We ran HLE17 on NdPd2Sn2 (space group I4/mmm, no. 139) (-3% strain along the [100] axis, no transverse cell relaxation) (remark: doubtful) and found that its electronic density of states near the Fermi level (within about 0.2 eV) is 0.765 states/eV per atom and its spin polarisation near the Fermi level is 16.04 %. When Mo2Pt2Se5Te3 (space group P3m1, no. 156) is calculated with r2SCAN+rVV10 (remark: doubtful: the average over energy may be far from the value at the Fermi level itself, and can even change the other way), the electronic density of states near the Fermi level (within about 0.4 eV) is 0.425 states/eV per atom. We ran evGW0@r2SCAN on ilmenite-type ZnGeO3 and found that its calculated direct band gap is 5.242 eV. When Co4Cu3Pd (space group P-6m2, no. 187) is calculated with MACE-MPA-0 (machine-learned potential), the compression modulus is 165 GPa. When C5H10N2Te2 (space group C2/c, no. 15) (under 4 GPa pressure) is calculated with rVV10, the average volume per atom is 9 A^3/atom. When SrAl2O4 (space group P21/m) is calculated with r2SCAN, the electron effective mass is 1.19 mₑ. We ran r2SCAN on YLi2Sn2 (space group P4/nmm, no. 129) (remark: doubtful: it relaxed to a cell whose proportions differ from the given one's by over 8%) and found that its E_f is -0.5 eV per atom. When Cu2SiSe4 (space group I-42m, no. 121) (+0.8% biaxial strain parallel to (110)) is calculated with PBEsol, the electronic density of states near the Fermi level (within about 0.2 eV) is 0.731 states/eV per atom, the energy difference ΔE with respect to the unstrained lattice is 0.501 meV per atom and the average in-plane normal stress (+ tensile, − compressive) is 0.509 GPa. When V2NbGa2 (space group P4/mbm, no. 127) is calculated with PBEsol, the electronic density of states near the Fermi level (within about 0.2 eV) is 0.521 states/eV per atom. We ran LDA on L12 FePd3 (-2.4% strain applied along the [110] axis) and found that its electronic density of states near the Fermi level (within about 0.2 eV) is 1.035 states/eV per atom, its average electron speed at the Fermi level is 2.558 10⁵ m/s, its spin polarisation near the Fermi level is -55.10 %, its largest on-site spin moment is 3.203 μB, its energy difference ΔE with respect to the unstrained lattice is 6.848 meV per atom and its uniaxial stress σ (positive in tension) is -6.838 GPa. In the lab, unstrained FePd3 (Cu3Au type, Pm-3m) shows an ordered moment of 2.86 μB (for Fe). We ran r2SCAN on Pd5Ni4 (space group Immm) (+2% uniaxial strain along [100], other dimensions held) and found that its calculated bandgap energy is 0.0 eV. When LaPtAuPb2 (space group P4/nmm, no. 129) is calculated with HSE06, the calculated bandgap energy is 0.0 eV. When Mg2SnZnO4 (space group P2/m, no. 10) is calculated with M06-SX, the electron effective mass is 0.42 mₑ. When TiSe2 (space group R-3m) is calculated with rev-vdW-DF2, the average volume per atom is 22 A^3/atom. In the lab, TiSe2 (P-3m1) shows a volume of 21.60 Å³/atom (diffraction). When W3MoO12 (space group I4mm, no. 107) (under 3 GPa pressure) is calculated with PBEsol (remark: doubtful), the directionally averaged hole effective mass (harmonic mean) is 1.633 mₑ. When V3Sb (space group Pm-3n, no. 223) (with the lattice vectors of Nb3Sb) is calculated with r2SCAN, the mean distance to the closest neighbouring atom is 2.717 angstrom and the ⟨d_NN⟩ (V site, 14-fold coordination) is 3.068 angstrom.